GGA-PBEsol predicts that ordered MnSe₀.₅Te₀.₅ (space group No. 187) (-1.2% biaxial strain in the (0001) plane) has a magnetization M of 0.00 μ_B/atom.

r²SCAN gives AuCoFe₃Pd (space group No. 38) (on the lattice of Fe3CoPdNi) a magnetization M of 1.75 μ_B/atom.

GGA-PBE predicts that AsCaMn₂P (space group No. 156) has a magnetization M of 0.00 μ_B/atom.

GGA-PBEsol predicts that HfO₆RuSr₂ (space group No. 12) (+4.5% biaxial strain in the (001) plane, other dimensions held) has a magnetization M of 0.20 μ_B/atom.

GGA-PBEsol predicts that CoNi₆Pt (space group No. 166) has a magnetization M of 0.68 μ_B/atom.

Measurements on CoFe (Pm-3m) find a saturation moment per atom of 2.35 μB (CuZn type, 0 K, ordered state). r2SCAN+rVV10 predicts that B2 CoFe (space group No. 221) has a magnetization M of 2.41 μ_B/atom.

GGA-PBEsol gives Ge₆Mn₃Nb₃Y (space group No. 183) (+0.8% biaxial strain in the (0001) plane) a magnetization M of 0.45 μ_B/atom.

GGA-PBEsol gives Cu₂FeSSe₂ (space group No. 156) (+2% uniaxial strain along [11-20], other dimensions held) a magnetization M of 0.30 μ_B/atom.

Measurements on MnNi2Sb (Fm-3m) find a saturation moment per atom of 0.8175 μB (low-temperature magnetization). LDA gives L21 MnNi₂Sb a magnetization M of 0.90 μ_B/atom.

PBE+U gives BaFe2Ga2O7 (space group C2/c) a magnetization M of 0.00 μ_B/atom.

GGA-PBEsol predicts that Co₃FeMn₂Ni₆ (space group No. 25) (+1.6% biaxial strain in the (001) plane) has a magnetization M of 1.42 μ_B/atom.

In the lab, Fe (bct, I4/mmm) shows a saturation moment per atom of 2.2 μB (40 K, 0.8 nm film on MgO(001), Au capped, polarised neutron reflection). GGA-PBE gives Fe (space group I4/mmm) (-1.6% uniaxial strain along [100]) a magnetization M of 0.00 μ_B/atom.

GGA-PBE predicts that CdMnO₂ (space group No. 12) (+0.8% uniaxial strain along [100]) has a magnetization M of 0.00 μ_B/atom.

r²SCAN gives PrN (praseodymium nitride) (space group No. 225) (remark: doubtful: the cell isn't fully relaxed) a magnetization M of 0.98 μ_B/atom.

GGA-PBE gives AlMnO₃ (space group No. 2) (-2.4% biaxial strain in the (001) plane) a magnetization M of 0.00 μ_B/atom.

r²SCAN gives TaNi (space group Pm-3m) (on the lattice of TaRu) a magnetization M of 0.44 μ_B/atom.